Computed values

According to r²SCAN+rVV10, monoclinic C₄H₁₆Cl₄FeN₂ (space group P2₁/c) (at 1 GPa) has a V/N of 10.3 Å3/atom. As measured, C4H16Cl4FeN2 (P21/c) at ambient pressure has a volume of 11.92 Å³/atom (173 K, diffraction).
According to EAM (force field), tetragonal AuAg₉ (space group P4/m) has a G_VRH of 31.16 GPa, a VRH-averaged elastic modulus E of 85.01 GPa, an elastic modulus C11 of 137.4 GPa, an elastic modulus C12 of 81.76 GPa, an elastic modulus C13 of 93.36 GPa and an elastic modulus C33 of 126.2 GPa.
At the PET-OMat-S (machine-learned potential) level, trigonal Al₆Eu₂CaGe₆ (space group P-31m) (remark: without LO-TO splitting) shows a highest phonon wavenumber at q = 0 (without LO–TO splitting) of 286 cm-1.
According to GGA-PBEsol, Ti4FeCo3 (space group P4/mmm) has a computed energy gap of 0.00 eV.
At the WC level, trigonal Zn₂SrTe₃ (space group P-3m1) shows a D(E) averaged from about 0.2 eV below to about 0.2 eV above E_F of 0.255 states/eV per atom.
According to r²SCAN, hexagonal Co₃HoB₂ (space group P6/mmm) has an E_form of -0.39 eV per atom.
According to PET-OMAD-S (machine-learned potential), trigonal AlIn₃P₂Sb₂ (space group P3m1) has a V/N of 28.3 Å3/atom.
At the SevenNet-0 (machine-learned potential) level, VS (space group F-43m) shows an E_form of -0.53 eV per atom. In the lab, VS (phase not stated) shows a formation enthalpy of -45 kcal/mol (298 K).
At the r²SCAN level, tetragonal Mg₃CdS₄ (space group I-42m) shows a computed smallest valence-to-conduction band gap at the same k-point of 3.338 eV.
According to GGA-PBEsol, RuAsSe (space group P21) has an incompressibility of 154 GPa.
According to GGA-PBEsol, tetragonal PbTa₃ (space group I-42m) (-4.5% biaxial strain in the (110) plane) has a D(E) averaged from about 0.4 eV below to about 0.4 eV above E_F of 0.700 states/eV per atom, an energy difference ΔE with respect to the unstrained lattice of 48.38 meV per atom and a mean biaxial stress (tension positive) of -6.831 GPa.
According to r²SCAN+D3(BJ), AsOF (space group Cc) (remark: doubtful) has a directionally averaged hole effective mass (harmonic mean) of 1.794 m_0.
According to WC, tetragonal Cu₃CoSc₄ (space group P4/mmm) (remark: doubtful) has a magnetization M of 0.04 μB/atom.
At the PET-MAD-S 1.6 (machine-learned potential) level, orthorhombic PbPt₁₀Si (space group Pmmm) (remark: without LO-TO splitting) shows a highest phonon wavenumber at q = 0 (without LO–TO splitting) of 207 cm-1.
At the BLYP level, cubic IrNbBa₂O₆ (space group Fm-3m) shows a computed smallest valence-to-conduction band gap at the same k-point of 1.012 eV.
According to r²SCAN, tetragonal K₂O (space group P4₂/mnm) has an E_form of -1.12 eV per atom. Experiment gives K2O (Fm-3m) a formation enthalpy of -361.5 kJ/mol, or -1.249 eV/atom (298 K).
At the LAK level, tetragonal In₅Ni₂Zr (space group I4/mmm) (+1.5% biaxial strain in the (001) plane) shows a D(E) averaged from about 0.2 eV below to about 0.2 eV above E_F of 0.367 states/eV per atom.
According to LDA, monoclinic PNO₂F₆ (space group C2/m) (at 2 GPa) has a directionally averaged hole effective mass (harmonic mean) of 5.091 m_0.
According to GGA-PBEsol, ZrNbInC (space group P-3m1) has a softest optical mode frequency at q = 0 (negative if unstable) of 66.77 cm-1.
According to r²SCAN+rVV10, rhombohedral IrCo₃Au₄Te₈ (space group R-3m) has a D(E) averaged from about 0.4 eV below to about 0.4 eV above E_F of 0.300 states/eV per atom.
According to GGA-PBEsol, rhombohedral Ga₃Zn₃Hf (space group R-3m) (-1% biaxial strain in the (0001) plane) has a V/N of 17.2 Å3/atom.
At the vdW-DF2 level, Pb3Mg3SSe5 (space group P3m1) (+3% shear strain between [0001] and [1-100]) shows an energy difference ΔE with respect to the unstrained lattice of 1.934 meV per atom and a shear stress of 0.741 GPa.
According to SevenNet-0 (machine-learned potential), rhombohedral Sn₃CdS₃Se (space group R3m) (remark: without LO-TO splitting) has a highest phonon wavenumber at q = 0 (without LO–TO splitting) of 226 cm-1.
At the MACE-MPA-0 (machine-learned potential) level, rhombohedral CuRb₅As₂ (space group R-3m) shows an E_form of -0.28 eV per atom.